First-principles data

PBE run on AgLaO2 [I41/amd] finished: mass per unit volume = 6.783 g/cm^3, average nearest-neighbor distance = 2.432 Å, lattice constant a = 4.733 Å, c = 12.19 Å, mean bond length between the La site and its 6 nearest neighbours = 2.450 Å
PBEsol run on NiAl [P6̄m2, No. 187] finished: mass per unit volume = 5.840 g/cm^3, average nearest-neighbor distance = 2.460 Å, lattice constant a = 2.729 Å, c = 3.778 Å, mean bond length between the Ni site and its 12 nearest neighbours = 2.594 Å [observed: NiAl (Pm-3m): density 6.05 g/cm³]
PBE run on NbHfSiGe [Pmmm] finished: mass per unit volume = 8.912 g/cm^3, average nearest-neighbor distance = 2.684 Å, lattice constant a = 3.750 Å, cell length b = 3.840 Å, c = 4.815 Å, mean bond length between the Hf site and its 12 nearest neighbours = 2.938 Å
PBE+D3(BJ) run on KAlNCl [R3m, No. 160] finished: mass per unit volume = 1.871 g/cm^3, average nearest-neighbor distance = 2.156 Å, lattice constant a = 3.956 Å, c = 22.70 Å, mean bond length between the K site and its 3 nearest neighbours = 2.577 Å
PBE+D3(BJ) run on VS₂ [P3̄m1, No. 164] finished: mass per unit volume = 3.990 g/cm^3, average nearest-neighbor distance = 2.332 Å, lattice constant a = 3.140 Å, c = 5.608 Å, minimum V–neighbor distance d_min = 2.332 Å [observed: a = 3.221, c = 5.755 Å (octahedral coordination)]
PBEsol run on BiMnO₃ [R3c, No. 161] finished: mass per unit volume = 8.637 g/cm^3, average nearest-neighbor distance = 2.048 Å, lattice constant a = 5.525 Å, c = 13.61 Å, mean bond length between the Mn site and its 6 nearest neighbours = 1.998 Å [observed: BiMnO3 (perovskite): density 8.43 g/cm³ (from unit-cell volume)]
PBEsol run on thortveitite-type In₂Si₂O₇ finished: mass per unit volume = 4.981 g/cm^3, average nearest-neighbor distance = 1.724 Å, lattice constant a = 6.634 Å, cell length b = 8.659 Å, c = 4.731 Å, interaxial angle β in the conventional cell = 102.6 ° [observed: density 5112 kg/m³, a = 6.626, b = 8.604, c = 4.707 Å (single crystal, 300 K, single-crystal X-ray diffraction, on the paper's own axes)]
PBE run on AgGaSeS [I212121] finished: mass per unit volume = 4.994 g/cm^3, average nearest-neighbor distance = 2.428 Å, lattice constant a = 5.824 Å, cell length b = 5.995 Å, c = 10.99 Å, mean bond length between the Ga site and its 4 nearest neighbours = 2.400 Å
PBEsol run on Al2Ga2SiO8 [C2/m] finished: mass per unit volume = 4.491 g/cm^3, average nearest-neighbor distance = 1.816 Å, lattice constant a = 12.00 Å, cell length b = 2.894 Å, c = 9.188 Å, interaxial angle β in the conventional cell = 125.9 °
PBEsol run on NaCu₇O₄ [P2/m, No. 10] finished: mass per unit volume = 5.532 g/cm^3, average nearest-neighbor distance = 1.859 Å, lattice constant a = 3.988 Å, cell length b = 6.193 Å, c = 6.516 Å, interaxial angle β in the conventional cell = 97.23 °
r²SCAN+D3(BJ) run on Se [Pm3̄m, No. 221] finished: mass per unit volume = 5.982 g/cm^3, average nearest-neighbor distance = 2.799 Å, lattice constant a = 2.799 Å, minimum Se–neighbor distance d_min = 2.799 Å [observed: Se (hexagonal chains, P3121): density 4.81 g/cm³ (298 K)]
PBEsol run on EuBi₃ [P4/mmm, No. 123], (001) plane strained biaxially by -1.5% finished: mass per unit volume = 10.94 g/cm^3, (001) out-of-plane strain = 2.184 %